Simulation summary

* r-BN, under biaxial strain of -1% in the (0001) plane: rev-vdW-DF2 computed lowest direct bandgap 4.789 eV; vs observed: BN (hexagonal (h-BN), P63/mmc): smallest direct gap = 6.4 eV (film, 300 K, photocurrent spectroscopy)
* Ga₂BP₃ in #119, at the lattice parameters of Al₂BP₃: HSE computed lowest direct bandgap 1.534 eV
* CuAg₂C₃N₃S₃ in #8, (001) biaxial strain, ε∥ = +3.6%, ε⊥ = 0: HSE12s computed lowest direct bandgap 3.675 eV, energy difference ΔE with respect to the unstrained lattice 6.470 meV atom⁻¹, avg. in-plane stress (+ = tension) 1.410 GPa
* MgTiO3 in R32: HSE computed lowest direct bandgap 3.705 eV; vs observed: MgTiO3 (geikielite, R-3): band gap = 3.7 eV
* BaZrSi2O7 in C2, on the lattice of SrZrSi2O7: PBE0 computed lowest direct bandgap 7.361 eV
* Ga3AlAsP3 in Pm: r²SCAN computed lowest direct bandgap 1.743 eV
* SnCl₃Br in #31: r²SCAN+D3(BJ) computed lowest direct bandgap 3.469 eV
* RbCu₃SSe in #156, at the lattice parameters of CsCu₃SSe: r²SCAN+SOC computed lowest direct bandgap 1.755 eV
* C₂F₄ in #14, pressurized to 3 GPa: DSH computed lowest direct bandgap 9.914 eV
* Pb3Hf2SnO9 in P3m1, on the lattice of Pb3Hf2TiO9: HSE computed lowest direct bandgap 4.147 eV
* SrCu₂O₂ in #141, -1.6% [110] uniaxial strain: GGA-PBEsol computed lowest direct bandgap 1.614 eV; vs observed: SrCu2O2 (I41/amd): band gap = 3.2 eV (p-type)
* Be₃Zn₅S₈ in #156: HSE computed lowest direct bandgap 4.020 eV
* In₂SeS in #156: DD-PBE0 computed lowest direct bandgap 1.573 eV
* ZnHOF in #160, initialized in the R3m phase: DD-r²SCANH computed lowest direct bandgap 7.614 eV
* MgZn₂In₂O₆ in #160, under biaxial strain of +2% in the (112̄0) plane: optPBE-vdW computed lowest direct bandgap 1.070 eV
* AgAlSe₂ in #156, +1.5% [11̄00] uniaxial strain: DD-RSH-CAM computed lowest direct bandgap 2.025 eV; vs observed: unstrained AgAlSe2 (I-42d): band gap = 2.5 eV
* double perovskite Sr₂AlNbO₆, under biaxial strain of +0.5% in the (110) plane: DD-r²SCANH computed lowest direct bandgap 5.436 eV
* ZrGeO₄ in #65, under biaxial strain of -3% in the (001) plane: DD-PBE0 computed lowest direct bandgap 3.716 eV
* LiAlS₂ in #156: HSE computed lowest direct bandgap 4.342 eV, harmonic average of the effective mass of holes over crystal directions 0.741 m_0
* Sn2GeSSe5 in P3m1: r²SCAN computed lowest direct bandgap 0.660 eV
* WMoO6 in R3m: HSE computed lowest direct bandgap 3.487 eV
* Ba₂Y₂O₅ in #12: r²SCAN+D3(BJ)-ATM computed lowest direct bandgap 3.503 eV
* RbK₂LaCl₆ in #146: HSE computed lowest direct bandgap 6.697 eV
* FrLi₃S₂ in #164: HSE computed lowest direct bandgap 3.707 eV